r2SCAN+rVV10 gives ZnAl2Se4 [I-4] a formation energy of -0.98 eV/atom. r2SCAN predicts that the (02-21) face of Hf2NiGa3 [R-3m] has a surface energy of 1.70 J m⁻². r2SCAN+DMFT at 600 K with no U on the anions, paramagnetic, from the conductivity under 0.5 eV predicts that ScTi5N4 [C2/m] has a DMFT plasma energy from the partial conductivity sum rule with a cutoff of 0.5 eV of 3.58 eV. r2SCAN predicts that β-ZrSi [Cmcm] has an intrinsic (phonon-limited) resistivity along the easy transport direction at 300 K of 11.42 μΩ·cm. r2SCAN+rVV10 predicts that AuGeTe [Pmn2_1] has a density of 8.57 g cm⁻³, a decomposition energy ΔEd (compound minus competing phases) of 38 meV per atom, a cohesive energy (E_coh) of 3.45 eV/atom and a DOS(EF) of 0.32 per eV per atom. r2SCAN gives La4Ni3Ir [Pmm2] a volume of 23.1 Å3/atom. r2SCAN+rVV10 gives Bi6TiO8(PO4)2 [C2] a computed band gap of 2.93 eV. r2SCAN predicts that BaLu2O4 [Pnma] has a largest eigenvalue of κ_lat (r2SCAN, phonon BTE, T = 300 K) of 10.96 W/(m·K). Measurements on MnCO3 (R-3c) find a thermal conductivity of 3.85 W/(m K) (polycrystal, 97% dense, 304 K, measured on a machined disk). r2SCAN+U gives calcite-type MnCO3 (remark: without scattering by spins) a κL along a at 300 K (BTE, r2SCAN+U) of 6.74 W/(m·K), a lattice thermal conductivity along the b axis at 300 K (BTE, r2SCAN+U) of 6.74 W/(m·K), a phonon thermal conductivity in the c direction at 300 K from the BTE with r2SCAN+U force constants of 6.57 W/(m·K), a largest principal value of the r2SCAN+U BTE lattice thermal conductivity tensor at 300 K of 6.74 W/(m·K) and a directionally averaged isotopically pure lattice thermal conductivity κ_lat at 300 K from the Boltzmann transport equation with r²SCAN+U of 6.72 W/(m·K). DD-r2SCANH with spin-orbit coupling gives In3SbS6 [P2_1/m] a computed band gap of 1.77 eV. r2SCAN gives the (111) surface of thortveitite (Sc2Si2O7) [C2/m] a surface energy of 1.25 J m⁻². r2SCAN gives MgCr2Se4 [Fd-3m] a phonon mean free path at 50% cumulative lattice thermal conductivity at 300 K (BTE, r2SCAN) of 133.8 nm and a r2SCAN BTE 4ph share of heat-carrying phonon scattering at T = 300 K of 5.5 %. Measurements on CuAlTe2 (I-42d) find a refractive index of 3.3 (chalcopyrite). an independent-particle absorption spectrum (r2SCAN+rVV10, shifted to HSE06's gap) gives CuAlTe2 [I-42d] a computed absorption onset relative to the band gap of 0.10 eV, a 589 nm birefringence of 0.002 and a n at 589 nm of 3.18. r2SCAN gives BeCdSi2As4 [I-4] a largest eigenvalue of κ_lat (r2SCAN, phonon BTE, T = 300 K) of 17.76 W/(m·K). r2SCAN, with independent particles predicts that TaRuB [Pmma] has an extinction coefficient k of the film at 365 nm of 3.16 and a real part of the film's complex refractive index at 365 nm of 3.61. G₀W₀@r2SCAN gives Nb2GaC MAX phase an inelastic lifetime τ of 2 eV electrons in the G0W0 approximation of 7.6 fs, an electron λ_inel (2 eV, G₀W₀) of 2.6 nm, an electron λ_inel (5 eV, G₀W₀) of 0.8 nm, an inelastic lifetime τ of 2 eV holes in the G0W0 approximation of 9.5 fs and an inelastic scattering length of holes at 2 eV in the G0W0 approximation of 2.9 nm.